| formula | space group | case | functional | remark | result | lab value |
|---|---|---|---|---|---|---|
| KRbAg2O4 | Amm2 | - | r2SCAN0 | - | computed minimum vertical band gap 4.029 eV | - |
| RbAg2F3 | Immm, No. 71 | - | HISS | - | computed minimum vertical band gap 4.168 eV | - |
| ordered In0.4Al0.6As0.6Sb0.4 | Imm2, No. 44 | - | EV93 | - | computed minimum vertical band gap 0.801 eV | - |
| SrPdO3 | C2/m, No. 12 | (010) plane strained biaxially by +2% | B3PW91 | - | computed minimum vertical band gap 3.544 eV | - |
| delafossite AgAlO2 | R-3m, No. 166 | - | OFR2 | - | computed minimum vertical band gap 2.973 eV | - |
| GaAl2PAs2 | P3m1, No. 156 | pressurized to 4 GPa | HSE06 | - | computed minimum vertical band gap 2.620 eV | - |
| InGa4As2Sb3 | Imm2 | +2% biaxial strain in the (001) plane, other dimensions held | HSE06 | - | computed minimum vertical band gap 0.226 eV; energy difference ΔE with respect to the unstrained lattice 8.728 meV per atom; mean in-plane stress (negative in compression) 2.431 GPa | - |
| ordered Al0.6Ga0.4As | Imm2, No. 44 | - | HSE06 | - | computed minimum vertical band gap 2.130 eV | - |
| ordered Mg0.4Cd0.4Hg0.2Se0.2Te0.8 | Cm, No. 8 | - | DSH | - | computed minimum vertical band gap 2.005 eV | - |
| LiBrF6 | R-3m, No. 166 | - | PBEsol | doubtful: two programs disagree under PBEsol | computed minimum vertical band gap 3.465 eV | - |
| GeSe2 | Pa-3, No. 205 | in the unit cell of PbSe2 | LDA | - | computed minimum vertical band gap 0.447 eV | unstrained GeSe2 (P21/c): band gap 2.74 eV (at an unstated temperature) |
| CsHS | P21/m | - | HSE12 | - | computed minimum vertical band gap 4.569 eV | - |